RbUTaS6 (space group No. 149) by r²SCAN+rVV10 → EFG tensor eigenvalue Vzz for Ta -11.2 ×10²¹ V/m², Ta quadrupolar asymmetry parameter ηQ 0.00, Ta quadrupolar coupling constant CQ (absolute value) 858 MHz, highest nuclear quadrupole resonance frequency of tantalum 184 MHz, EFG tensor eigenvalue Vzz for S 2.62 ×10²¹ V/m², S quadrupolar asymmetry parameter ηQ 0.57
Mg6In5Ge (space group No. 10) by r2SCAN → EFG tensor eigenvalue Vzz for Ge -4.96 ×10²¹ V/m², Ge quadrupolar asymmetry parameter ηQ 0.50, Ge quadrupolar coupling constant CQ (absolute value) 23.5 MHz, highest nuclear quadrupole resonance frequency of germanium 3.83 MHz
Ba6Ge2NF (space group No. 14) by r²SCAN+rVV10 → EFG tensor eigenvalue Vzz for Ge 2.80 ×10²¹ V/m², Ge quadrupolar asymmetry parameter ηQ 0.82, Ge quadrupolar coupling constant CQ (absolute value) 13.3 MHz, highest nuclear quadrupole resonance frequency of germanium 2.08 MHz, EFG tensor eigenvalue Vzz for N 0.193 ×10²¹ V/m², N quadrupolar asymmetry parameter ηQ 0.42
Rb2Zn2SbAs (space group P-6m2) by r²SCAN+rVV10 → EFG tensor eigenvalue Vzz for Rb -3.89 ×10²¹ V/m², Rb quadrupolar asymmetry parameter ηQ 0.00, Rb quadrupolar coupling constant CQ (absolute value) 12.6 MHz, highest nuclear quadrupole resonance frequency of rubidium 6.28 MHz, EFG tensor eigenvalue Vzz for Sb -4.86 ×10²¹ V/m², Sb quadrupolar asymmetry parameter ηQ 0.00
Fr2Ba2(CO3)3 (space group No. 199) by r2SCAN → EFG tensor eigenvalue Vzz for Fr -8.43 ×10²¹ V/m², Fr quadrupolar asymmetry parameter ηQ 0.00, EFG tensor eigenvalue Vzz for Ba 9.25 ×10²¹ V/m², Ba quadrupolar asymmetry parameter ηQ 0.00, Ba quadrupolar coupling constant CQ (absolute value) 52.8 MHz, highest nuclear quadrupole resonance frequency of barium 26.4 MHz
CsYTe4 (space group P4/nbm) by r²SCAN+rVV10 → EFG tensor eigenvalue Vzz for Te 71.9 ×10²¹ V/m², Te quadrupolar asymmetry parameter ηQ 0.20
C6H7BrN2O2 (space group No. 43) by r²SCAN+rVV10 → EFG tensor eigenvalue Vzz for Br -5.29 ×10²¹ V/m², Br quadrupolar asymmetry parameter ηQ 0.18, Br quadrupolar coupling constant CQ (absolute value) 39.5 MHz, highest nuclear quadrupole resonance frequency of bromine 19.9 MHz
Y2ScRhAl3Si2 (space group No. 38) by r2SCAN → EFG tensor eigenvalue Vzz for Rh 2.74 ×10²¹ V/m², Rh quadrupolar asymmetry parameter ηQ 0.83, EFG tensor eigenvalue Vzz for Si -2.92 ×10²¹ V/m², Si quadrupolar asymmetry parameter ηQ 0.39
Co2FeSi (space group P4/mmm) by r2SCAN → EFG tensor eigenvalue Vzz for Co -2.85 ×10²¹ V/m², Co quadrupolar asymmetry parameter ηQ 0.00, Co quadrupolar coupling constant CQ (absolute value) 28.9 MHz, highest nuclear quadrupole resonance frequency of cobalt 6.20 MHz, EFG tensor eigenvalue Vzz for Fe 1.95 ×10²¹ V/m², Fe quadrupolar asymmetry parameter ηQ 0.00
Cu4AuBi (space group F-43m) by r2SCAN → EFG tensor eigenvalue Vzz for Cu -5.23 ×10²¹ V/m², Cu quadrupolar asymmetry parameter ηQ 0.00, Cu quadrupolar coupling constant CQ (absolute value) 27.8 MHz, highest nuclear quadrupole resonance frequency of copper 13.9 MHz, EFG tensor eigenvalue Vzz for Au 0.00 ×10²¹ V/m², EFG tensor eigenvalue Vzz for Bi 0.00 ×10²¹ V/m²
La2MgPd4Ge3 (space group P-4m2) by r2SCAN → EFG tensor eigenvalue Vzz for La -4.09 ×10²¹ V/m², La quadrupolar asymmetry parameter ηQ 0.75, La quadrupolar coupling constant CQ (absolute value) 20.4 MHz, highest nuclear quadrupole resonance frequency of lanthanum 4.10 MHz, EFG tensor eigenvalue Vzz for Mg 1.07 ×10²¹ V/m², Mg quadrupolar asymmetry parameter ηQ 0.00
CaRh2 (space group No. 194) by r2SCAN → EFG tensor eigenvalue Vzz for Ca 0.24 ×10²¹ V/m², Ca quadrupolar asymmetry parameter ηQ 0.00, Ca quadrupolar coupling constant CQ (absolute value) 0.234 MHz, highest nuclear quadrupole resonance frequency of calcium 0.050 MHz
LiCa2Si3 (space group No. 58) by r2SCAN → EFG tensor eigenvalue Vzz for Li -0.02 ×10²¹ V/m²
strontium zinc oxysulfide (space group No. 19) by r2SCAN → EFG tensor eigenvalue Vzz for S 6.57 ×10²¹ V/m², S quadrupolar asymmetry parameter ηQ 0.77, S quadrupolar coupling constant CQ (absolute value) 11.0 MHz, highest nuclear quadrupole resonance frequency of sulfur 6.04 MHz
RuH2Cl6 (space group No. 15) by r²SCAN+rVV10 → EFG tensor eigenvalue Vzz for Ru 14.8 ×10²¹ V/m², Ru quadrupolar asymmetry parameter ηQ 0.30, Ru quadrupolar coupling constant CQ (absolute value) 165 MHz, highest nuclear quadrupole resonance frequency of ruthenium 48.5 MHz, EFG tensor eigenvalue Vzz for H 2.25 ×10²¹ V/m², H quadrupolar asymmetry parameter ηQ 0.02
Ti2Al (space group No. 194) by r2SCAN → EFG tensor eigenvalue Vzz for Al 0.80 ×10²¹ V/m², Al quadrupolar asymmetry parameter ηQ 0.00, Al quadrupolar coupling constant CQ (absolute value) 2.83 MHz, highest nuclear quadrupole resonance frequency of aluminum 0.850 MHz
YIn2Bi (space group No. 123) by r²SCAN+rVV10 → EFG tensor eigenvalue Vzz for Y -0.45 ×10²¹ V/m², Y quadrupolar asymmetry parameter ηQ 0.00, EFG tensor eigenvalue Vzz for In 11.1 ×10²¹ V/m², In quadrupolar asymmetry parameter ηQ 0.97, In quadrupolar coupling constant CQ (absolute value) 206 MHz, highest nuclear quadrupole resonance frequency of indium 31.6 MHz
La2AlSi2 (space group No. 127) by r2SCAN → EFG tensor eigenvalue Vzz for La 7.21 ×10²¹ V/m², La quadrupolar asymmetry parameter ηQ 0.27, La quadrupolar coupling constant CQ (absolute value) 35.9 MHz, highest nuclear quadrupole resonance frequency of lanthanum 7.64 MHz, EFG tensor eigenvalue Vzz for Al -1.72 ×10²¹ V/m², Al quadrupolar asymmetry parameter ηQ 0.00
Li2HfS3 (space group No. 12) by r2SCAN → EFG tensor eigenvalue Vzz for Hf -1.52 ×10²¹ V/m², Hf quadrupolar asymmetry parameter ηQ 0.18, Hf quadrupolar coupling constant CQ (absolute value) 124 MHz, highest nuclear quadrupole resonance frequency of hafnium 26.5 MHz
BaAgBSe3 (space group No. 12) by r²SCAN+rVV10 → EFG tensor eigenvalue Vzz for B 2.52 ×10²¹ V/m², B quadrupolar asymmetry parameter ηQ 0.13, B quadrupolar coupling constant CQ (absolute value) 2.47 MHz, highest nuclear quadrupole resonance frequency of boron 1.24 MHz
BaAg2BiS4 (space group I-42m) by r²SCAN+rVV10 → EFG tensor eigenvalue Vzz for Ag 14.1 ×10²¹ V/m², Ag quadrupolar asymmetry parameter ηQ 0.00, EFG tensor eigenvalue Vzz for Ba -4.00 ×10²¹ V/m², Ba quadrupolar asymmetry parameter ηQ 0.00, Ba quadrupolar coupling constant CQ (absolute value) 22.8 MHz, highest nuclear quadrupole resonance frequency of barium 11.4 MHz
Pd3GaO6 (space group Cmmm) by r2SCAN → EFG tensor eigenvalue Vzz for Ga 12.0 ×10²¹ V/m², Ga quadrupolar asymmetry parameter ηQ 0.28, Ga quadrupolar coupling constant CQ (absolute value) 49.8 MHz, highest nuclear quadrupole resonance frequency of gallium 25.2 MHz
hexagonal titanium diboride by r2SCAN → EFG tensor eigenvalue Vzz for Ti 2.01 ×10²¹ V/m², Ti quadrupolar asymmetry parameter ηQ 0.00, Ti quadrupolar coupling constant CQ (absolute value) 12.0 MHz, highest nuclear quadrupole resonance frequency of titanium 2.57 MHz, EFG tensor eigenvalue Vzz for B 0.29 ×10²¹ V/m², B quadrupolar asymmetry parameter ηQ 0.00; vs measured: quadrupole coupling 12.34 MHz (for Ti, for ⁴⁹Ti, at room temperature, by nuclear magnetic resonance)
Ag2AuZn (space group I4/mmm) by r2SCAN → EFG tensor eigenvalue Vzz for Zn -0.41 ×10²¹ V/m², Zn quadrupolar asymmetry parameter ηQ 0.00, Zn quadrupolar coupling constant CQ (absolute value) 1.21 MHz, highest nuclear quadrupole resonance frequency of zinc 0.362 MHz
Sc2NiSn2 (space group No. 12) by r2SCAN → EFG tensor eigenvalue Vzz for Ni -2.37 ×10²¹ V/m², Ni quadrupolar asymmetry parameter ηQ 0.56, Ni quadrupolar coupling constant CQ (absolute value) 9.27 MHz, highest nuclear quadrupole resonance frequency of nickel 4.87 MHz
YScMg2Pd4 (space group No. 166) by r2SCAN → EFG tensor eigenvalue Vzz for Mg 0.33 ×10²¹ V/m², Mg quadrupolar asymmetry parameter ηQ 0.00, Mg quadrupolar coupling constant CQ (absolute value) 1.59 MHz, highest nuclear quadrupole resonance frequency of magnesium 0.478 MHz
Ca2AlGe2 (space group C2/m) by r2SCAN → EFG tensor eigenvalue Vzz for Al 0.47 ×10²¹ V/m², Al quadrupolar asymmetry parameter ηQ 0.67, Al quadrupolar coupling constant CQ (absolute value) 1.67 MHz, highest nuclear quadrupole resonance frequency of aluminum 0.466 MHz
Cs3UF8 (space group No. 186) by r²SCAN+U → EFG tensor eigenvalue Vzz for Cs -6.19 ×10²¹ V/m², Cs quadrupolar asymmetry parameter ηQ 0.00, Cs quadrupolar coupling constant CQ (absolute value) 0.514 MHz, highest nuclear quadrupole resonance frequency of cesium 0.110 MHz
La2ZnIn2 (space group No. 12) by r2SCAN → EFG tensor eigenvalue Vzz for Zn 3.08 ×10²¹ V/m², Zn quadrupolar asymmetry parameter ηQ 0.62, Zn quadrupolar coupling constant CQ (absolute value) 9.08 MHz, highest nuclear quadrupole resonance frequency of zinc 2.56 MHz
C16H14N4NiO6S4 (space group No. 2) by r²SCAN+rVV10 → EFG tensor eigenvalue Vzz for Ni -14.1 ×10²¹ V/m², Ni quadrupolar asymmetry parameter ηQ 0.05, Ni quadrupolar coupling constant CQ (absolute value) 55.1 MHz, highest nuclear quadrupole resonance frequency of nickel 27.6 MHz
MgIrAl2 (space group No. 63) by r2SCAN → EFG tensor eigenvalue Vzz for Mg -2.90 ×10²¹ V/m², Mg quadrupolar asymmetry parameter ηQ 0.95, Mg quadrupolar coupling constant CQ (absolute value) 14.0 MHz, highest nuclear quadrupole resonance frequency of magnesium 3.72 MHz, EFG tensor eigenvalue Vzz for Al 2.67 ×10²¹ V/m², Al quadrupolar asymmetry parameter ηQ 0.32
Sr2MgAg4Zn3 (space group No. 115) by r2SCAN → EFG tensor eigenvalue Vzz for Sr 1.67 ×10²¹ V/m², Sr quadrupolar asymmetry parameter ηQ 0.32, Sr quadrupolar coupling constant CQ (absolute value) 12.3 MHz, highest nuclear quadrupole resonance frequency of strontium 2.04 MHz, EFG tensor eigenvalue Vzz for Mg -0.19 ×10²¹ V/m², Mg quadrupolar asymmetry parameter ηQ 0.00